{"formula": "monoclinic Cu3GeO4", "sg": "C2/m", "xc": "DFT-HSE06", "calculated direct band gap [eV]": 2.65}
{"formula": "Hf3Pt3Sb4", "sg": "I-43d", "xc": "DFT-HSE06", "calculated direct band gap [eV]": 1.49}
{"formula": "rhombohedral LaAlTiSnO6", "sg": "R3", "xc": "r²SCANh", "calculated direct band gap [eV]": 2.72, "bandgap calculated with spin–orbit coupling (SOC) [eV]": 2.55, "crystallographic density Dx [g/cm³]": 6.17, "signed distance to the hull of all other phases (positive above) [meV/atom]": 126}
{"formula": "orthorhombic Cs2In2O3", "sg": "Pnc2", "xc": "r²SCAN+rVV10", "calculated direct band gap [eV]": 1.84}
{"formula": "chalcopyrite BeGeN2", "xc": "DFT-HSE06", "calculated direct band gap [eV]": 4.53, "crystallographic density Dx [g/cm³]": 4.99, "signed distance to the hull of all other phases (positive above) [meV/atom]": 6, "experimental value": "BeGeN2 (Pmc21): band gap 4.9 eV (powder, diffuse reflectance)"}
{"formula": "tetragonal ReBO4", "sg": "I41/amd", "xc": "DFT-HSE06", "calculated direct band gap [eV]": 1.39, "bandgap calculated with spin–orbit coupling (SOC) [eV]": 0.75}
{"formula": "tetragonal Pb2TeF2", "sg": "I4/mmm", "xc": "r²SCANh", "calculated direct band gap [eV]": 1.74, "crystallographic density Dx [g/cm³]": 8.52, "signed distance to the hull of all other phases (positive above) [meV/atom]": 75}
{"formula": "trigonal Pb3Se2S", "sg": "P-3m1", "xc": "r²SCAN+rVV10", "calculated direct band gap [eV]": 0.56}
{"formula": "GeSe2", "sg": "I41/acd", "xc": "HSE06+D3", "calculated direct band gap [eV]": 2.48, "bandgap calculated with spin–orbit coupling (SOC) [eV]": 2.47, "crystallographic density Dx [g/cm³]": 3.90, "signed distance to the hull of all other phases (positive above) [meV/atom]": 115, "experimental value": "GeSe2 (P21/c): band gap 2.5 eV (crystalline); GeSe2 (amorphous): optical gap 2.2 eV (optical absorption), density 4.22 g/cm³"}
{"formula": "rhombohedral HfNbONS2", "sg": "R3m", "xc": "r²SCAN+rVV10", "calculated direct band gap [eV]": 1.29}
{"formula": "rhombohedral Ca2Pt3O8", "sg": "R-3m", "xc": "DFT-HSE06", "calculated direct band gap [eV]": 3.07}
{"formula": "rhombohedral Mg3Ga3N5", "sg": "R3m", "xc": "DFT-HSE06", "calculated direct band gap [eV]": 2.30, "bandgap calculated with spin–orbit coupling (SOC) [eV]": 2.29, "crystallographic density Dx [g/cm³]": 4.52, "signed distance to the hull of all other phases (positive above) [meV/atom]": 58}